DFT results

| crystal | space group | case | functional | remark | result | experiment |
|---|---|---|---|---|---|---|
| Ca2CrNbO6 | P21/c | Nb_{Ca}[0], 40-site supercell | HSE | not the ground state | calculated widest gap near the Fermi level 1.847 eV; calculated gap between filled and empty levels 1.190 eV; net spin moment of the cell 13 μB; largest spin moment on one atom 2.575 μB | - |
| Sc6ZnSnN8 | P-42m | Y_{Sc} (site 2 of 3), sublattice concentration 1/12 | vdW-DF-cx | - | calculated widest gap near the Fermi level 1.512 eV; calculated gap between filled and empty levels 1.512 eV | - |
| IrIn2BiO8 | Cmmm | neutral O vacancy (next to 1 Bi, 1 In and 1 Ir), 24-atom cell | HSE | not the ground state; doubtful | calculated widest gap near the Fermi level 1.129 eV | - |
| In2Al5As7 | Cm | As_{In}[0] (site 2 of 2), 42-site supercell | LDA | - | calculated widest gap near the Fermi level 0.708 eV; calculated gap between filled and empty levels 0.708 eV | - |
| Sr3SiO5 (tristrontium silicate) | P4/ncc | - | DD-RSH-CAM | - | calculated widest gap near the Fermi level 7.335 eV; calculated gap between filled and empty levels 7.335 eV | - |
| Sr2SnO4 (strontium orthostannate) | Cmce | - | HSE | - | calculated widest gap near the Fermi level 4.671 eV; calculated gap between filled and empty levels 4.671 eV | optical gap = 4.6 eV (roughly, at an unstated temperature, by optical absorption) |
| titanite-type CaGe2O5 | C2/c | K substituting for Ca, 1 in 4 | AM05+U | doubtful | calculated widest gap near the Fermi level 2.466 eV | - |
| Ga2Te5 (digallium pentatelluride) | I4/m | Ta_{Te} (3-fold site), sublattice concentration 1/20 | DD-r2SCANH | doubtful | calculated widest gap near the Fermi level 0.476 eV; calculated gap between filled and empty levels 0.476 eV | Ga2Te5 (I4/m): smallest direct gap = 1.36 eV (film, optical absorption corrected for scattering) |
| Ba3SrTa2O9 | P-3m1 | - | optPBE-vdW | - | calculated widest gap near the Fermi level 3.546 eV; calculated gap between filled and empty levels 3.546 eV | - |
| Ga3AlSeTe5 | Cm | As substituting for Te (site 2 of 5), 1 in 15 | HSE | - | calculated widest gap near the Fermi level 1.458 eV; calculated gap between filled and empty levels 0.000 eV | - |
| Li4HF3 | Pm-3m | O_{F}, sublattice concentration 1/12 | HSE | - | calculated widest gap near the Fermi level 6.982 eV; net spin moment of the cell 1 μB; largest spin moment on one atom 0.628 μB | - |
| Mn2Cl2BrI | Cm | - | rVV10 | - | calculated widest gap near the Fermi level 1.010 eV; calculated gap between filled and empty levels 1.010 eV | - |